(11-20) Al2PSb surface (No. 156), 10.2 Å thick layer / HSE06@PBE / electron affinity χ: 3.8 eV
Al2In2BAs5 (No. 1), neutral indium vacancy (site 2 of 2), 30-atom supercell, referenced to the pure elements / GGA-PBE (remark: doubtful: it includes the strain energy of another functional's geometry) / formation energy E_f: 2.3 eV
C15 Co2Nb, neutral cobalt on the niobium site, in the niobium-rich limit, using a cell of 24 atoms / GGA-PBE / formation energy E_f: 0.8 eV
Si6GeC5 (P31m) / GGA-PBE / lattice parameter a: 5.598 Å / c: 5.316 Å
(0 0 1) potassium chloride surface, 15.6 Å thick layer / GGA-PBE (remark: doubtful: it includes the strain energy of another functional's geometry) / surface energy per unit area: 0.1 J/m^2; vs expt.: surface energy = 0.11 J/m² (single crystal, (001) face, 298 K, in air, cleavage)
gallium(III) phosphide, thin (110)-oriented layer, roughly 10 Å in thickness, outermost P sites occupied by Sb / GGA-PBE (remark: doubtful) / density of electronic states g(E) within roughly 0.2 eV on either side of the Fermi level: 0.046 states/eV per atom
TiHf3S5Se3 (No. 156), bismuth-for-titanium substitution, 1-in-4 replacement / vdW-DF2 (remark: doubtful) / M_tot per cell: 0.419 Bohr magnetons / maximum local spin moment: 0.055 Bohr magnetons
W2SSeTe2 (No. 156), neutral tellurium on the tungsten site (next to 3 S and 3 Te), 24-site supercell / r2SCAN+rVV10 (remark: doubtful) / M_tot per cell: 0.222 Bohr magnetons / maximum local spin moment: 0.054 Bohr magnetons
Bi3Se4 (R-3m) / PBE+D3 / density of electronic states g(E) within roughly 0.4 eV on either side of the Fermi level: 0.336 states/eV per atom
TlSe-type thallium indium diselenide / GGA-PBEsol / lattice parameter a: 7.987 Å / c: 6.815 Å; vs expt.: a = 8.075 Å
(11-20) HgCdSSe surface (No. 156), 8.4 Å thick layer / GGA-PBE / calculated Eg: 1.3 eV
ruthenium sesquioxide (No. 15) / MACE-MPA-0 (machine-learned potential) / E_form: -0.9 eV per atom
antimony triselenide, two-dimensional (2D) nanosheet / GGA-PBE / electron affinity χ: 4.5 eV
orthorhombic GeS (Pnma), sheet, 3 layers / HSE06@PBE / ionization potential: 5.2 eV; vs expt.: GeS (orthorhombic (GeS-type, Pnma)): ionisation energy = 5.7 eV (photoemission)
tetragonal InTe (I4/mcm), (101) surface, 8.3 Å film / GGA-PBE / electron affinity χ: 3.9 eV
ZrHf4C5 (No. 12), neutral carbon vacancy (next to 6 Hf), 30-atom supercell, referenced to the pure elements / r2SCAN+rVV10 (remark: doubtful: it includes the strain energy of another functional's geometry) / formation energy E_f: 1.6 eV
Co4Fe4V3MnSi4 (No. 215) / GGA-PBE / E_form: -0.5 eV per atom
monoclinic lithium carbonate / GGA-PBE (remark: doubtful) / hole eff. mass (directional harmonic avg.): 5.518 m0
Cd9Zn2HgS12 (Cm) / r²SCAN / conduction-band effective mass: 0.16 m0
AuIn4 (Ccce) / SevenNet-0 (machine-learned potential) (remark: without LO-TO splitting) / highest optical phonon frequency at Γ: 108 cm⁻¹
(0 0 1) Co3Fe2 surface (No. 139), 21.3 Å thick layer / GGA-PBEsol (remark: doubtful: it includes the strain energy of another functional's geometry) / surface energy per unit area: 2.8 J/m^2
ZrNbF6 (Fm-3m), neutral Zr vacancy, 32-atom cell, from the pure elements / GGA-PBE / formation energy E_f: 0.2 eV
IrTiSi2 (No. 26) / PET-OMat-S (machine-learned potential) / volume: 14 A^3/atom
HgRh2Li4Si (No. 160) / DFT-LDA / density of electronic states g(E) within roughly 0.4 eV on either side of the Fermi level: 0.384 states/eV per atom
W2SnMoS8 (Pmm2) / PBE+D3(BJ) / mass per unit volume: 6.231 g/cc / nearest-neighbor distance averaged over all atoms: 2.428 Å / mean nearest-neighbour (NN) distance of molybdenum for a coordination number of 6: 2.405 Å / mean nearest-neighbour (NN) distance of tin for a coordination number of 6: 2.551 Å
bismuth oxide bromide (No. 62) / r²SCAN / hole eff. mass (directional harmonic avg.): 1.119 m0
(11-20) CoPtOSe surface (No. 160), 4.6 Å thick layer / GGA-PBE (remark: doubtful: it includes the strain energy of another functional's geometry) / surface energy per unit area: 0.7 J/m^2
zinc-blende AlP (F-43m), (110) surface, 7.8 Å film / MS2 / calculated Eg: 1.8 eV; vs expt.: bulk AlP (F-43m): band gap = 2.5 eV (300 K)
GaInTeSe (No. 10) / GGA-PBE / density of electronic states g(E) within roughly 0.4 eV on either side of the Fermi level: 0.391 states/eV per atom
2H graphite (carbon), two-dimensional (2D) nanosheet, 4-layer stack / HSE (remark: doubtful: the step to a band edge, which was taken from another method's bands, may not hold here) / E_vac − EF: 4.4 eV; vs expt.: C (graphene, P63/mmc): work function = 4.6 eV (monolayer)
CdZn3TeSe2S (No. 8) / PET-OMAD-S (machine-learned potential) / volume: 24 A^3/atom
4H-zinc sulphide (No. 186), indium-for-zinc substitution (site 2 of 2), dopant: In, 25% / HSE / calculated widest DOS gap near the Fermi level EF: 0.885 eV / calculated electronic gap between occupied and empty levels: 0.000 eV; vs expt.: undoped ZnS (4H, P63mc): band gap = 3.85 eV